When a H interstitial defect in Li8N2Te (I41md) (in the growth that favours it most) is calculated with r2SCAN with HSE06 band edges (remark: further charges may be stable), the formation energy with the Fermi level at midgap is 0.56 eV.

We ran DFT (r2SCAN) on the (10-10) facet of Mg9Si5 (P63/m) (terminated by half a plane of Si, with 3 Mg beneath) and found that its shift of the outer Si atoms toward the vacuum, relative to the slab midplane is -0.14 Å.

We ran DFT (r2SCAN) on the (001) facet of PtSm2BaO5 (P4/mbm) (terminated by half a plane of O, with Sm2O beneath, from the bulk band edges) (remark: 4f levels left out) and found that its ionization energy is 5.54 eV.

We ran r2SCAN with HSE06 band edges on Cl on O's site in Y3CuO6 (P-1) (site 2i at 0.15 0.29 0.39, in equilibrium with the phases into which the crystal would decompose) and found that its energy of formation for net charge +1 with the electron chemical potential at the VBM is 1.24 eV and its energy of formation for net charge 0 with the electron chemical potential at the VBM is 2.59 eV.

When K substituting for Ba in Ba2Si3O8 (P21/c) (site 4e at 0.08 0.23 0.11) is calculated with r2SCAN with HSE06 band edges (remark: further charges may be stable), the N_unpaired (q = 0) is 1 and the N_unpaired (q = -1) is 0.00.

When N substituting for S in ZnP2S6 (C2/c) (site 8f at 0.15 0.44 0.58) is calculated with r2SCAN with HSE06 band edges (remark: further charges may be stable), the (0/1-) CTL above the VBM is 0.80 eV and the (0/1-) CTL below the CBM is 2.24 eV.

We ran DFT (r2SCAN) on the (001) facet of PdNbSi (Pnma) (Nb-terminated, with Si beneath) and found that its electron work function is 4.22 eV.

We ran hybrid DFT (HSE06) on Pd_i diffusion in hexagonal La2O3 (2+ charge state) and found that its E_m in the (0 0 1) plane is 1.61 eV.

When the (101) facet of TiYGe (P4/nmm) (Ti-terminated, with 2 Ge beneath) is calculated with DFT (r2SCAN), the electron work function is 3.66 eV.

When the (001) facet of InBi2S4Cl (C2/m) (terminated by half a plane of Cl, with S beneath) is calculated with r2SCAN+rVV10, the shift of the outer Cl atoms toward the vacuum, relative to the slab midplane is 0.11 Å.

We ran hybrid DFT (HSE06) on Li on Cd's site in HgCd3Te4 (I-42m) (site 2b at 0 0 0.5) (remark: further charges may be stable) and found that its (1+/1-) CTL above the VBM is 0.09 eV and its (1+/1-) CTL below the CBM is 1.06 eV.

When the (101) facet of Au5Rb7O2 (Immm) (Au-terminated, with 2 Rb beneath, from the bulk band edges) is calculated with DFT (r2SCAN), the ionization energy is 3.24 eV.

When the (110) facet of ZnAs2 (P21/c) (terminated by 2 Zn, with As beneath, from the bulk band edges) is calculated with hybrid DFT (HSE06), the ionization energy is 4.70 eV.

We ran r2SCAN+U on a neutral Mo monovacancy in Mo2O3 (R-3c) (Mo-rich) and found that its total magnetic moment change ΔM is 0.0 μ_B.

When C8H7Co2O6P (Cc) is calculated with r2SCAN+rVV10, the mean atomic volume is 9.6 Å³ per atom. In experiments on it, the volume is 9.93 Å³/atom (293 K, diffraction).

We ran DFT (r2SCAN) on the (010) facet of gasparite-(La) (LaAsO4) (terminated by half a plane of O, with O beneath) and found that its surface formation energy is 0.64 J m⁻².